Computed values

crystal; space group; system; functional; remark; result; expt.
Mn₃Ir; P6₃/mmc; -; WC; -; calculated energy gap 0.00 eV; Mn3Ir (L12 (AuCu3 type), Pm-3m): band gap = 0 eV (metallic, no gap)
Sb₄Bi₃Br₃; C2/m; 2 GPa; DFT-PBE; -; cell volume per atom 31.6 Å3/atom; -
corundum-type Ti₂O₃; R3̄c; -; DFT (LDA); doubtful; density of states N(E) averaged over approximately EF ± 0.2 eV 0.393 states/eV per atom; -
KCdSb; P4/nmm; -3% equibiaxial strain in (001); DFT-PBEsol; -; "lattice constant a 4.633 Å; unit-cell edge length c 8.402 Å; ρ_calc 5.033 g/cc; average nearest-neighbour interatomic distance 3.104 Å; min. Sb–1NN distance 2.927 Å; first-shell Sb bond distance (max.) 2.927 Å"; unstrained KCdSb (tetragonal, P4/nmm): a = 4.778, c = 8.277 Å (powder XRD)
LaMgSi; I4₁md; using the LaAlSi cell parameters; DFT (LDA); -; density of states N(E) averaged over approximately EF ± 0.2 eV 0.803 states/eV per atom; -
TlBPAs; R3m; -; DFT (LDA); -; cell volume per atom 19.6 Å3/atom; -
PdPt₃; P4/mmm; -; DFT-PBEsol; -; cell volume per atom 14.8 Å3/atom; -
ordered SnSTe₀.₅Se₀.₅; P3m1; -; PBE+D3(BJ); -; formation energy -0.34 eV/atom; -
α-Pa; -; -; DFT-PBEsol; -; "lattice constant a 3.863 Å; unit-cell edge length c 3.139 Å; ρ_calc 16.38 g/cc; average nearest-neighbour interatomic distance 3.139 Å"; a = 3.945, c = 3.242 Å (α-Pa type), density = 15.4 g/cm³ (293 K, given as specific gravity)
ordered Hg₀.₅Cd₀.₅Se₀.₅Te₀.₅; I4̄m2; -; PET-OMat-S (machine-learned potential); -; cell volume per atom 33.4 Å3/atom; -
Cd3AlGaSnO8; Cm; +2% biaxial strain in the (010) plane; DFT-PBE; -; "first-shell Al bond distance (max.) 1.939 Å; strain component in the direction normal to (010) -1.962 %"; -
MoTe₄Br; -; two-dimensional (2D) nanosheet, in-plane uniaxial ε = +2%, ⊥ shortest lattice translation; DFT-PBEsol; -; lowest q = 0 optical phonon frequency ν_opt (minus sign if imaginary) 20.95 cm^-1; -
ordered In₀.₅Ga₀.₅Sb; P3m1; -3% equibiaxial strain in (101̄0); PET-MAD-S 1.6 (machine-learned potential); -; lowest q = 0 optical phonon frequency ν_opt (minus sign if imaginary) 35.95 cm^-1; -
Ta2NbCN2; Amm2; -; LAK; doubtful: it includes the strain energy of another functional's geometry; formation energy -0.96 eV/atom; -
PtNiSi₂; Pmc2₁; -; PET-OMAD-S (machine-learned potential); -; cell volume per atom 13.3 Å3/atom; -
NaBiO₂; C2/c; -; hybrid DFT (HSE06); -; calculated energy gap 2.02 eV; -
α-NaAlO₂; R3̄m; -; DFT (r2SCAN); -; cell volume per atom 9.4 Å3/atom; -
LuGaO₃; R3c; -; DFT (LDA); -; cell volume per atom 10.8 Å3/atom; -
RbNaGeF₆; P3m1; -; SevenNet-l3i5 (machine-learned potential); -; lowest q = 0 optical phonon frequency ν_opt (minus sign if imaginary) -77.94 cm^-1; -
CdZn₂S₃; P3m1; biaxially strained by +2.4% in the (0001) plane, cell otherwise fixed; DFT-PBE; -; low-frequency dielectric constant 10.9; -
K₂SbNbO₆; P4/mmm; -; PET-OMAD-S (machine-learned potential); -; cell volume per atom 12.7 Å3/atom; -
Ag₃SbO₃; I4̄3m; -; DFT-PBEsol; -; "ρ_calc 7.646 g/cc; average nearest-neighbour interatomic distance 2.163 Å; lattice constant a 9.499 Å; average of the 5 shortest interatomic distances from the Ag site 2.444 Å"; -
ordered Mg₀.₂₅Cd₀.₇₅O; P4̄3m; -; DFT-PBE; -; average electron effective mass 0.11 m_e; -
Mg2Sn3O5; I-4m2; -; PBE+D3(BJ); doubtful: it includes the strain energy of another functional's geometry; formation energy -1.63 eV/atom; -
ReTe₂; P6₃/mmc; -; MACE-MPA-0 (machine-learned potential); doubtful: it includes the strain energy of another functional's geometry; formation energy 0.22 eV/atom; -
Cs₆OCl₄; R3̄c; -; PBE0@PBE; -; calculated lowest direct band-gap energy E_dir 4.462 eV; -
NaAsTe2; P4/mbm; at 1.5 GPa; DFT-PBEsol; -; relative change in volume ΔV/V0 -7.469 %; -
Zn₃S₂Te; P3m1; -; Stillinger-Weber (force field); -; bulk modulus 106 GPa; -
ordered GeS₁.₇₅Se₀.₂₅; R3m; -; DFT-PBE; -; cell volume per atom 20.7 Å3/atom; -
ordered In₀.₂₅Sc₀.₅Al₀.₂₅N; P4̄m2; -; AM05; -; average electron effective mass 0.31 m_e; -
trigonal Te; -; -; DFT (r2SCAN); -; cell volume per atom 36.4 Å3/atom; volume = 33.94 Å³/atom (diffraction)
Co; Fd-3m; -; DFT-PBEsol; -; "ρ_calc 8.910 g/cc; average nearest-neighbour interatomic distance 2.397 Å; lattice constant a 6.412 Å; minimum Co–neighbor distance d_min 2.267 Å"; Co (hcp, P63/mmc): density = 8.8 g/cm³ (298 K)